Computed values

| Compound | Space group | System | experiment | Functional | Remark | Cell volume per atom [Å^3/atom] |
|---|---|---|---|---|---|---|
| Cd$_3$MnS$_3$Se | Amm2 | +2% isotropic strain within the (001) plane | - | PBEsol | - | 24.8 |
| β-Ta$_2$N | - | -0.75% isotropic strain within the (0001) plane | - | HSE06 | - | 13.1 |
| Ti2Ir2SiGe | P21/m | at 8 GPa | - | PBEsol | - | 14.1 |
| plutonium silicide (PuSi) | Fm-3m | - | PuSi (Pnma): volume 21.85 Å³/atom (diffraction) | HISS | not the ground state | 26.1 |
| intermetallic FePt$_3$Ni$_8$ | P2/m | +3% isotropic strain within the (100) plane | - | PBEsol | - | 12.1 |
| monoclinic Ga$_2$Se$_3$ | - | uniaxial [010] strain of +1% | unstrained Ga2Se3 (Cc): volume 24.56 Å³/atom (diffraction) | r2SCAN | - | 25.3 |
| platinum nickel sulfide (PtNi$_3$S$_6$) | R3 | - | - | PBEsol | - | 15.0 |
| Ga4AlN2P3 | R3m | at 10 GPa | - | revTPSS | - | 15.1 |